Computed values

Calculations on Bi4Sn2Pt3Rh3 (space group C2/m, #12) with r²SCAN+rVV10 yield a shear modulus μ of 42 GPa and a Young's modulus (Y) of 115 GPa.
Calculations on TaSnAlO6 (space group P42nm, #102) with r2SCAN yield a shear modulus μ of 122 GPa and a Young's modulus (Y) of 311 GPa.
With r2SCAN, we obtain for AlRb3O3 (space group C2/m, #12) a shear modulus μ of 14 GPa and a Young's modulus (Y) of 37 GPa.
With r²SCAN+rVV10, we obtain for In3AgTeSe4 (space group P1, #1) a shear modulus μ of 15 GPa and a Young's modulus (Y) of 40 GPa.
Calculations on HfBaTe2 (space group P63/mmc, #194) with r²SCAN+rVV10 yield a shear modulus μ of 34 GPa and a Young's modulus (Y) of 86 GPa.
Calculations on ordered Hf0.25Ti0.75O2 (space group P21, #4) with r2SCAN yield a shear modulus μ of 84 GPa and a Young's modulus (Y) of 223 GPa.
Calculations on GaVTiGeC (space group Pnma, #62) with r2SCAN yield a shear modulus μ of 93 GPa and a Young's modulus (Y) of 231 GPa.
Calculations on ErCuGe (space group P63mc) with r2SCAN yield a shear modulus μ of 63 GPa and a Young's modulus (Y) of 157 GPa.
Calculations on Ir2OsMo (space group P2/m, #10) with r2SCAN yield a shear modulus μ of 221 GPa and a Young's modulus (Y) of 552 GPa.
Calculations on Ga3ZnON3 (space group P1, #1) with r2SCAN yield a shear modulus μ of 91 GPa and a Young's modulus (Y) of 235 GPa.
Calculations on LuPuO4 (space group Fddd) with r2SCAN yield a shear modulus μ of 71 GPa and a Young's modulus (Y) of 191 GPa.
Calculations on BaSn3 (space group P63/mmc) with r²SCAN+rVV10 yield a shear modulus μ of 17 GPa and a Young's modulus (Y) of 44 GPa.
With r²SCAN+rVV10, we obtain for Y4C3 (space group I-43d, #220) a shear modulus μ of 33 GPa and a Young's modulus (Y) of 89 GPa.
Calculations on BeZnHgTe3 (space group C2221, #20) with r²SCAN+rVV10 yield a shear modulus μ of 25 GPa and a Young's modulus (Y) of 64 GPa.
With r2SCAN, we obtain for TcMoW2TaO15 (space group P-1, #2) a shear modulus μ of 30 GPa and a Young's modulus (Y) of 71 GPa.
Calculations on Sn3In4O12 (space group P-1, #2) with r2SCAN yield a shear modulus μ of 69 GPa and a Young's modulus (Y) of 185 GPa.
With r2SCAN, we obtain for TiGeSb (space group P4/nmm, #129) a shear modulus μ of 85 GPa and a Young's modulus (Y) of 202 GPa.
With r²SCAN+U, we obtain for VAl2O4 (space group P-4m2, #115) a shear modulus μ of 105 GPa and a Young's modulus (Y) of 270 GPa.
Calculations on MnCoS2 (space group I-42d, #122) with r2SCAN yield a shear modulus μ of 25 GPa and a Young's modulus (Y) of 67 GPa.
With r2SCAN, we obtain for Mo3Ga3TlO11 (space group P63mc, #186) a shear modulus μ of 88 GPa and a Young's modulus (Y) of 228 GPa.
As measured, SrVO3 (Pm-3m) has a shear modulus of 90 GPa and a Young's modulus of 224 GPa. Calculations on cubic SrVO3 (space group Pm-3m) with r²SCAN+rVV10 yield a shear modulus μ of 118 GPa and a Young's modulus (Y) of 296 GPa.
With r2SCAN, we obtain for LaSr3As2Te (space group C2, #5) a shear modulus μ of 24 GPa and a Young's modulus (Y) of 59 GPa.
With r2SCAN, we obtain for Sn8In32PbS31 (space group R3, #146) a shear modulus μ of 18 GPa and a Young's modulus (Y) of 46 GPa.
Calculations on RbYU2O8 (space group R-3m) with r2SCAN yield a shear modulus μ of 50 GPa and a Young's modulus (Y) of 132 GPa.